First-principles data

Crystal; Symmetry; Case; Functional; Remark; Calculated electronic band gap [eV]; experiment
monoclinic ordered CdGeAs1.5P0.5; C2; -; HSE06; -; 0.7; -
MgSnP2; I-42d; -; G0W0 with spin-orbit coupling; -; 2.3; -
monoclinic AuSn11O24; P2/m; -; HSE06; -; 1.4; -
tetragonal SrCuSeF; P4/nmm; -; an optimally tuned hybrid with spin-orbit coupling; -; 2.9; SrCuSeF (P4/nmm): optical gap 2.8 eV (at an unstated temperature, by optical transmission, on a film)
tetragonal Sc3AgN; I4/mcm; -; r2SCAN; -; 0.0; -
NaGe3P3; Pmc21; -; HSE06; -; 1.8; band gap 2.06 eV (powder, diffuse reflectance)
orthorhombic BeB2C2; Pmmn; -; r2SCAN; -; 0.4; -
tetragonal ordered AgGa0.5Al0.5Te2; I-4; -; HSE06; -; 1.6; -
monoclinic Sr7Al12ZrO24Se2; Cm; -; HSE06; -; 0.5; -
rhombohedral HgGa2Se2; R-3m; -; HSE06; -; 1.7; -
CuIn2AsTe2; I-4m2; -; HSE06; -; 0.6; -
tetragonal Gd2Pd2In; P4/mbm; -; r2SCAN; -; 0.0; -
orthorhombic SrPd2Al5; Immm; -; r2SCAN; -; 0.0; -
FeO; I-4m2; -; r2SCAN+U; -; 0.8; -
La4Nd4O7S4; Cm; -; HSE06; 4f levels left out; 0.9; -
tetragonal ordered CdGe0.5Si0.5N2; I-4; -; HSE06; -; 2.5; -
monoclinic Ca2Ta2O7; P2_1; -; HSE06; -; 4.9; -
Li2PbO3; C2/c; -; r2SCAN; -; 2.1; -
orthorhombic Sr3Co2O7; Ccce; -; HSE06; -; 0.0; -
β-SnTe; -; treated as non-magnetic; HSEsol; -; 0.1; SnTe (rock salt, Fm-3m): band gap 0.18 eV
orthorhombic Lu3Ag4Sn4; Immm; -; r2SCAN; -; 0.0; -
orthorhombic Sc4CuS2; Cmcm; -; HSE06; -; 0.0; -
monoclinic Cu2NiSiO5; C2/m; -; r2SCAN+U; -; 1.1; -
SrEu2Zn; Cmcm; -; r2SCAN+rVV10; -; 0.0; -